When Pb2SbAuTe5 in P3m1 is calculated with rev-vdW-DF2, the cell volume per atom is 31.0 A^3/atom.
We ran DFT-PBE on CMo3Ni2 in P4132 and found that its cell volume per atom is 12.4 A^3/atom.
When SbAuPdSn in P3m1 is calculated with DFT (r2SCAN), the cell volume per atom is 21.8 A^3/atom.
When AsBeNa in P63/mmc is calculated with DFT (r2SCAN), the cell volume per atom is 18.8 A^3/atom. In experiments on it, the volume is 18.85 Å³/atom (diffraction).
We ran EAM (force field) on CoFePt in P3m1 and found that its cell volume per atom is 12.3 A^3/atom.
When Se2Sn in Fd-3m is calculated with MACE-MPA-0 (machine-learned potential), the cell volume per atom is 27.9 A^3/atom. In the lab, Se2Sn (P-3m1) shows a volume of 25.64 Å³/atom (diffraction).
When Pt2SnTe6 in P-3m1 (-2% uniaxial strain along [1-100]) is calculated with PBE+D3(BJ), the cell volume per atom is 25.9 A^3/atom.
When spinel MnO2 is calculated with DFT-PBE, the cell volume per atom is 11.2 A^3/atom. When MnO2 (P42/mnm) is measured, the volume is 9.30 Å³/atom (diffraction).